Simulation summary

BaYZn3GaO7 (P63mc) was studied in a hybrid's calculation of manganese's light (HSE06 ΔSCF on r²SCAN+U's structure, scaled to measurement), where its luminescence energy of divalent manganese equals 2.11 eV.